Calculated properties

Bi8Se3 (R-3m) / HSE06+D3 / calculated density: 9.62 g/cm3 / decomposition energy (negative if stable): 6 meV atom⁻¹
Bi6NpO12 (#148) / HSE06 hybrid DFT (remark: the magnetic order is undecided) / maximum on-site magnetic moment: 1.03 μB / magnetic polarization J: 0.04 T / ferromagnetic stabilization energy relative to the lowest competing magnetic order: 0.0 meV per magnetic atom
spinel mercury chromium sulfide / r2SCAN meta-GGA / maximum on-site magnetic moment: 2.80 μB / magnetic polarization J: 0.51 T / ferromagnetic stabilization energy relative to the lowest competing magnetic order: 12 meV per magnetic atom [measured: ordered moment = 2.71 μB (for Cr, 4.2 K), saturation moment per atom = 0.8571 μB (2 K, SQUID magnetometry)]
Ti2In (P-3m1) / r2SCAN meta-GGA / compression modulus: 104 GPa
Fe9O10 (#2) / r2SCAN+U / shear modulus of elasticity: 65 GPa / elastic modulus (E): 172 GPa
zinc sulfate (#216) / HSE06 hybrid DFT / calculated smallest direct gap: 6.50 eV
FeNiSi (Pnma) / r2SCAN meta-GGA / maximum on-site magnetic moment: 2.33 μB / magnetic polarization J: 0.00 T / abs(P(E_F)): 0.00 % / ferromagnetic stabilization energy relative to the lowest competing magnetic order: -48 meV per magnetic atom
Pd4B (#15) / r2SCAN meta-GGA / heat of formation: -0.25 eV per atom
Li2MgHfO4 (#119), (100) surface plane / r2SCAN meta-GGA / VBM depth below vacuum: 5.54 eV
Co3Ni2 (#166), (01-15) surface plane / r2SCAN meta-GGA / specific surface energy: 2.26 J/m²
barium tritelluride (#113) / r2SCAN+rVV10 / calculated density: 6.16 g/cm3 / decomposition energy (negative if stable): -10 meV atom⁻¹ / atomization energy per atom: 3.52 eV per atom
Y5GeSe4 (#87) / r2SCAN meta-GGA / calculated density: 5.69 g/cm3 / decomposition energy (negative if stable): 0 meV atom⁻¹ / atomization energy per atom: 5.37 eV per atom / DOS at the Fermi level: 0.39 per eV per atom